Simulation summary

## LiCuBi2S6 [R3]
DFT-PBE results
volume: 23 Å³/atom

## Pb2HfTiO6 [Imm2]
SevenNet-0 (machine-learned potential) results
volume: 14 Å³/atom

## zirconium tungsten molybdenum nitride ZrWMo2N4 [No. 10], biaxially strained by -1% in the (010) plane
DFT-PBEsol results
volume: 10 Å³/atom

## RuCuAl4 intermetallic [No. 123]
DFT-PBEsol results
volume: 16 Å³/atom

## As2Ga2InP [No. 156]
CHGNet 0.3.0 (machine-learned potential) results
volume: 24 Å³/atom

## CdO7Si2Sn [No. 5]
DFT-PBEsol results
volume: 12 Å³/atom

## yttrium indium gallium nitride YInGaN3 [No. 44]
DFT-PBE results
volume: 13 Å³/atom

## Ag3Bi2S6Sb [No. 164], pressurized to 6 GPa
DFT (LDA) results
volume: 19 Å³/atom

## Co [No. 229]
DFT-PBEsol results
volume: 11 Å³/atom
experiment: Co (Fm-3m): volume 11.13 Å³/atom (diffraction)

## GeNa2O3 [No. 36], biaxially strained by +1.5% in the (001) plane
SevenNet-l3i5 (machine-learned potential) results
volume: 15 Å³/atom
experiment: unstrained GeNa2O3 (Cmc21): volume 13.78 Å³/atom (diffraction)

## SnGe2Si3N8 [C2], -1% biaxial strain in the (001) plane
DFT-PBEsol results
volume: 11 Å³/atom

## AsTaSe4 [Cmmm]
DFT-PBE results
volume: 25 Å³/atom